Calculations on FLaO₂Pb (space group #11) with GGA-PBEsol yield a cell volume per atom of 19 Å³ per atom. With PET-MAD-S 1.6 (machine-learned potential), we obtain for cubic BAs (space group F-43m) (-3% uniaxial strain along [001]) (remark: without LO-TO splitting) a highest Γ-point phonon frequency of 688 cm^-1. Experiment gives unstrained BAs (zinc blende, F-43m) a highest zone-centre phonon of 697.7 cm⁻¹ (single crystal, Raman spectroscopy). With PET-MAD-S 1.6 (machine-learned potential), we obtain for Ga₃InN₃Sb (space group #156) (remark: doubtful: the cell is unstable against strain in DFT) a polycrystalline shear modulus in the Voigt-Reuss-Hill approximation of 27.39 GPa, a VRH Young's modulus of 72.78 GPa, a C11 of 174.7 GPa, a C12 of 73.15 GPa, a C13 of 16.24 GPa and a C33 of 111.6 GPa. With GGA-PBEsol, we obtain for SiC (space group P3m1) (remark: without LO-TO splitting) a highest Γ-point phonon frequency of 922 cm^-1. As measured, SiC (3-layer polytype, F-43m) has a highest zone-centre phonon of 795 cm⁻¹ (Raman).